Simulation summary

| crystal | space group | system | method | remark | result | expt. |
|---|---|---|---|---|---|---|
| AgHg2InSe4 | Cm | - | r2SCAN | - | mass density 6.78 g/cm³; ΔE vs. competing phases 21 meV atom⁻¹; cohesive energy per atom 2.42 eV atom⁻¹ | - |
| Ba2SrUO6 | P21/c | carriers: electrons | HSE06 without spin-orbit coupling, over all directions | or more | average electron effective mass 50.00 m₀ | - |
| Hf8C2N3 | C2/m | - | r2SCAN | - | bulk resistivity at room temperature 52.5 μΩ-cm | - |
| Mg2Al4Si5O18 | Cccm | - | r2SCAN | - | net magnetic moment μ 0.00 Bohr magnetons per atom | - |
| CaCdSn2As4 | I-4 | - | r2SCAN+rVV10 | - | bulk modulus B 50 GPa | - |
| Mg3TeO6 | R-3 | - | r2SCAN | - | bulk modulus B 137 GPa | - |
| GeS2 | P63mc | - | optB86b-vdW | - | volume per atom 19.8 Å³/atom | GeS2 (I-42d): volume = 22.88 Å³/atom (diffraction) |
| HgAs2 | P-3m1 | - | G₀W₀@r2SCAN | - | fast impact-ionisation onset E_onset (electrons, G0W0) 3.96 eV; calculated G0W0 band gap used for the impact ionization rates 0.98 eV; hole energy at the onset of rapid impact ionization from G₀W₀ 4.1 eV; electron lifetime τ(E_c + 15 eV) from G_0W_0 0.47 fs | - |
| As2TeSe2 | C2/m | - | r2SCAN+rVV10 | - | aa component of the lattice thermal conductivity tensor at 300 K (BTE with r2SCAN force constants) 0.62 W/(m K); b-axis lattice thermal conductivity at 300 K from the Boltzmann transport equation with r2SCAN 2.73 W/(m K); c-axis κ_lat at 300 K from first-principles Boltzmann transport (r²SCAN) 0.83 W/(m K); phonon mean free path at which the normalized cumulative κ_L reaches 0.5 (BTE with r2SCAN, T = 300 K) 9.5 nm; isotropic average of the lattice thermal conductivity tensor at 300 K without isotopic disorder (phonon Boltzmann equation, r2SCAN meta-GGA) 1.39 W/(m K); four-phonon scattering rate of heat-carrying phonons normalized to their total rate at 300 K (Boltzmann equation, r2SCAN functional) 11.5 % | - |
| Fe7Ti5O18 | P1 | - | r2SCAN+U | - | modulus of rigidity 71 GPa; Young's modulus E 189 GPa | - |
| KBaCoF6 | F-43m | - | r2SCAN+U | - | d_h 0.0 pC/N; max. piezoelectric shear coefficient d_shear 1.2 pC/N; max. thickness-shear k² 0.0 % | - |
| ZnPt3O6 | Cmmm | - | HSE06 | - | E_form -0.73 eV atom⁻¹ | - |
| ordered ZnTe0.5S0.5 | Cm | - | HSEsol | - | electronic contribution to the dielectric constant 6.48; frequency of the lowest-lying optic mode at the zone centre 49 cm-1; highest Γ-point phonon frequency including LO–TO splitting 332 cm-1 | - |
| Cu2Zn (10-10) surface | P-3m1 | - | r2SCAN | - | work function Φ 4.50 eV | - |
| chalcopyrite ZnSiAs2 | - | - | Boltzmann equation in r2SCAN+rVV10 | - | Wigner coherence term as a fraction of the total lattice thermal conductivity at 300 K (r2SCAN, Boltzmann transport) 0.71 %; max-to-min anisotropy ratio of the phonon thermal conductivity at 300 K from r²SCAN BTE calculations 1.11; lowest directional κ_L at 300 K (r2SCAN, phonon BTE) 21.20 W/(m K); r2SCAN BTE mode-averaged phonon linewidth normalized by frequency at 300 K 0.44 %; average κ_L at 300 K (BTE, r2SCAN) 22.80 W/(m K); direction-averaged lattice thermal conductivity κ_L for 20 nm grains at 300 K from dispersion-corrected r2SCAN 3.85 W/(m K) | thermal conductivity = 14 W/(m K) (298 K) |
| Cd2SeS | Pna21 | temperature: 600, bands: hse06, carriers: electrons, doping: 19 | strained cells' stresses (r2SCAN) | - | longitudinal (P-wave) modulus fed into AMSET 77 GPa | - |